DFT results

compound	symmetry	system	theory	remark	result	experimental value
orthorhombic hafnium zirconium silicide (Hf5ZrSi3)	Amm2	-	r2SCAN	-	formation energy from the elements -0.7 eV/atom	-
monoclinic Bi2Sb4S3Te6	Cm	-	r²SCAN+D3(BJ)	-	calculated minimum direct band gap 0.508 eV	-
ScAu4Zn2Al	R-3m	neutral Sc vacancy, 32-atom cell, from the pure elements	r2SCAN	-	E_form 2.6 eV	-
beta-strontium orthosilicate	-	silver at the silicon position, 1-in-4 replacement	r2SCAN	-	total spin moment ms of the cell 3 Bohr magnetons; largest single-site spin moment (m_max) 0.642 Bohr magnetons	-
orthorhombic Mo-Pt compound MoPt5(010)	Cmmm	17.7 Å thick film	mBEEF	doubtful: it includes the strain energy of another functional's geometry	γ_surf 1.7 J/m^2	-
trigonal La-Pd-Zn compound La2Pd6Zn	P-3m1	neutral palladium vacancy, 27-atom supercell, referenced to the pure elements	r2SCAN	-	E_form 1.5 eV	-
trigonal iron cobalt arsenide (FeCoAs)	P31m	-	EV93	-	N(E) within ~0.4 eV of EF 0.868 states/eV per atom; spin polarization ratio near the Fermi energy -50.35 %; largest single-site spin moment (m_max) 2.353 Bohr magnetons	-
monoclinic LuNbO4 (lutetium niobate)	C2/m	(001) facet, 20.2 Å thick film	vdW-DF-cx	doubtful: it includes the strain energy of another functional's geometry	γ_surf 1.2 J/m^2	-
monoclinic BiSeI (bismuth selenoiodide)	P21/m	-	HSE06+D3	-	calculated minimum direct band gap 2.200 eV; mh* (harmonic average over directions) 1.425 m_0	BiSeI (Pnma): smallest direct gap = 1.39 eV (film, room-temperature photoluminescence peak)
K2GeF6	P-3m1	neutral F vacancy, 27-atom cell, from the pure elements	SevenNet-0 (machine-learned potential)	-	E_form 4.2 eV	-
orthorhombic Zr-Nb-Fe-Co compound ZrNbFe2Co2	Imm2	-	PBEsol	-	N(E) within ~0.4 eV of EF 1.247 states/eV per atom; spin polarization ratio near the Fermi energy -12.58 %; largest single-site spin moment (m_max) 1.360 Bohr magnetons; ZrNbCo4–ZrNbFe4 mixing energy (F-43m endmembers as reference) -2.414 meV atom⁻¹	-
Sc4NS	C2/m	(010) surface, 5.0 Å film	HSE06	-	calculated electronic band gap 0.0 eV	-
L10 CoPt	P4/mmm	antimony at the cobalt position, 1-in-16 replacement	N12	doubtful: it includes the strain energy of another functional's geometry	energy of substitution -0.5 eV	-
orthorhombic Sc-Co-Zn compound Sc2Co2Zn(100)	Immm	7.9 Å thick film	rev-vdW-DF2	-	WF 4.1 eV	-
tetragonal strontium calcium silicide (SrCaSi4)	I-4m2	(100) facet, 6.5 Å thick film	LDA	-	WF 3.3 eV	-
rhombohedral Y8Sb3PTe4	R-3m	neutral tellurium vacancy (site 1 of 2), 32-atom supercell, referenced to the pure elements	SevenNet-0 (machine-learned potential)	-	E_form 3.5 eV	-